crystal & symmetry & functional & remark & result & experiment \\
\hline
B-type scandium sesquioxide & - & hybrid DFT (HSE06) & - & calculated least direct gap 5.52 eV & Sc2O3 (Ia-3): band gap = 5.7 eV \\
ZnGaSbTe & R3m & hybrid DFT (HSE06) & - & calculated least direct gap 1.31 eV & - \\
rhombohedral lead magnesium oxide PbMgO$_{3}$ & R$\bar{3}$ & hybrid DFT (HSE06) & - & calculated least direct gap 2.62 eV & - \\
cubic lanthanum yttrium oxide La$_{3}$YO$_{6}$ & Ia$\bar{3}$ & hybrid DFT (HSE06) & - & calculated least direct gap 4.80 eV; calculated band gap with spin-orbit coupling 4.54 eV; density 5.74 g/cm³; energy above competing phases 21 meV/atom & - \\
AgMnP2S6 & C2 & hybrid DFT (HSE06) & - & calculated least direct gap 0.49 eV & - \\
orthorhombic BT4 & Pmmn & DFT (r2SCAN) & - & calculated least direct gap 3.48 eV & - \\
orthorhombic Cd$_{3}$Te$_{2}$S & Imm2 & hybrid DFT (HSE06) & - & calculated least direct gap 1.42 eV; calculated band gap with spin-orbit coupling 1.24 eV & - \\
orthorhombic magnesium aluminum chromium sulfide MgAlCrS$_{4}$ & Imma & hybrid DFT (HSE06) & - & calculated least direct gap 3.04 eV; density 2.93 g/cm³; energy above competing phases 3 meV/atom & - \\
Na₂HgSnTe₄ & I4̄ & hybrid DFT (HSE06) & - & calculated least direct gap 1.65 eV; calculated band gap with spin-orbit coupling 1.44 eV & - \\
orthorhombic Cu$_{2}$GeTeS$_{2}$ & Imm2 & hybrid DFT (HSE06) & - & calculated least direct gap 1.27 eV & - \\
monoclinic calcium mercury telluride CaHg$_{2}$Te$_{3}$ & Cc & r²SCAN+rVV10 & - & calculated least direct gap 0.84 eV & - \\
RbCuO2 & Cmcm & hybrid DFT (HSE06) & - & calculated least direct gap 3.42 eV; calculated band gap with spin-orbit coupling 3.02 eV & - \\
rhombohedral scandium tin telluride Sc$_{2}$SnTe$_{4}$ & R$\bar{3}$m & hybrid DFT (HSE06) & - & calculated least direct gap 1.37 eV; calculated band gap with spin-orbit coupling 0.81 eV & - \\
ZnIn2SnAs4 & I-42m & hybrid DFT (HSE06) & - & calculated least direct gap 0.56 eV; calculated band gap with spin-orbit coupling 0.43 eV & - \\
tetragonal HgCuAgSiS$_{4}$ & I$\bar{4}$ & hybrid DFT (HSE06) & - & calculated least direct gap 1.50 eV; calculated band gap with spin-orbit coupling 1.49 eV & - \\
orthorhombic lithium selenoindate & - & hybrid DFT (HSE06) & - & calculated least direct gap 2.66 eV; calculated band gap with spin-orbit coupling 2.52 eV & band gap = 2.83 eV (300 K, UV-vis-NIR transmission), band gap = 2.8 eV (295 K, optical absorption) \\
cubic La-Ag-Bi compound La$_{3}$Ag$_{3}$Bi$_{4}$ & I$\bar{4}$3d & hybrid DFT (HSE06) & - & calculated least direct gap 0.90 eV & - \\
YFeGe2O7 & C2/m & r²SCAN+U & - & calculated least direct gap 3.08 eV; calculated band gap with spin-orbit coupling 3.05 eV & - \\
Ga4GeAs2Te & I-42m & hybrid DFT (HSE06) & - & calculated least direct gap 1.00 eV; calculated band gap with spin-orbit coupling 0.84 eV & - \\
zinc-blende InAs & F-43m & r²SCAN+rVV10 & - & calculated least direct gap 0.13 eV & band gap = 0.35 eV (zincblende, 298 K, direct) \\
trigonal cadmium fluorosulfate & P$\bar{3}$ & hybrid DFT (HSE06) & - & calculated least direct gap 7.39 eV & - \\
orthorhombic dysprosium tin sulfide Dy$_{2}$SnS$_{5}$ & Pbam & hybrid DFT (HSE06) & 4f levels left out & calculated least direct gap 1.02 eV; calculated band gap with spin-orbit coupling 0.97 eV & - \\
orthorhombic ScSF & Cmcm & hybrid DFT (HSE06) & - & calculated least direct gap 3.33 eV & - \\
tetragonal MgGeTeO$_{6}$ & P4$_{2}$nm & hybrid DFT (HSE06) & - & calculated least direct gap 3.16 eV & - \\